DFT results

Crystal  Symmetry  System  Functional  Remark  Highest phonon wavenumber at q = 0 (without LO–TO splitting) [1/cm]  experiment
hcp scandium  -  -  GGA-PBEsol  without LO-TO splitting  236  highest zone-centre phonon = 230.5 cm⁻¹ (inelastic neutron scattering)
CuZnO2  P-6m2  -  GGA-PBE  without LO-TO splitting  419  -
zinc-blende ZnS  F-43m  +1% biaxial strain in the (001) plane  GGA-PBEsol  without LO-TO splitting  279  unstrained ZnS (F-43m): highest zone-centre phonon = 276.9 cm⁻¹ (inelastic neutron scattering at room temperature)
1T-titanium diselenide  P-3m1  (0001) biaxial strain, ε∥ = +1%, ε⊥ = 0  vdW-DF-cx  without LO-TO splitting  286  -
ordered Sn0.25Si0.25Ge0.5  P-4m2  uniaxial strain ε = -3% along [100]  DFT-LDA  without LO-TO splitting  380  -
Ba3GeTe4  Pm-3m  -  RPBE  without LO-TO splitting  113  -
ordered Ba0.5Ca0.5NbO3  Amm2  -  SevenNet-l3i5 (machine-learned potential)  without LO-TO splitting  600  -
SnCdF4  R-3m  -  GGA-PBE  without LO-TO splitting  309  -
KLaO2  R-3m  (10-10) in-plane biaxial strain of +3.6%  PET-OMat-S+D3(BJ) (machine-learned potential)  without LO-TO splitting  402  -
SnSi5C6  P3m1  -  MACE-MPA-0 (machine-learned potential)  without LO-TO splitting  841  -
NbSiP  P4/nmm  -  r²SCAN  without LO-TO splitting  457  -
L12 Ni3Ge  -  at a pressure of 4 GPa  PET-OMAD-S (machine-learned potential)  without LO-TO splitting  304  -
LiYSeTe  P3m1  -  GGA-PBEsol  without LO-TO splitting  335  -
Al2PAs  P-4m2  on the lattice of Ga2PAs  MACE-MPA-0 (machine-learned potential)  without LO-TO splitting  378  -
Sc4YN5  I4/mmm  -  r²SCAN  without LO-TO splitting  665  -
AlB2-type NbB2  P6/mmm  -  GGA-PBEsol  without LO-TO splitting  815  -
In3GaSe3S  P3m1  -  rVV10  without LO-TO splitting  257  -
Al3NP2  P3m1  +3% biaxial strain in the (0001) plane, other dimensions held  SevenNet-l3i5+D3(BJ) (machine-learned potential)  without LO-TO splitting  626  -
carbon  -  nanosheet, -1% in-plane uniaxial strain perpendicular to the shortest lattice vector  GGA-PBE  doubtful: the k-mesh, or the interpolation on it, may be too coarse; without LO-TO splitting  1606  -
Ga2B3P5  Imm2  -  MACE-MPA-0 (machine-learned potential)  without LO-TO splitting  488  -
B2 ruthenium aluminide  Pm-3m  -  DFT-LDA  without LO-TO splitting  327  -
spinel MgGa2O4  Fd-3m  -  GGA-PBEsol  without LO-TO splitting  679  MgGa2O4 (alloy, Fd-3m): highest zone-centre phonon = 744 cm⁻¹ (Raman)
monoclinic lithium carbonate  -  (100) biaxial strain, ε∥ = -2.25%, ε⊥ = 0  GGA-PBE  without LO-TO splitting  1470  unstrained Li2CO3 (C2/c): highest zone-centre phonon = 1468 cm⁻¹ (powder, ATR infrared spectroscopy)
Mn6GaAgN2  Fm-3m  -  PET-OMat-S (machine-learned potential)  without LO-TO splitting  544  -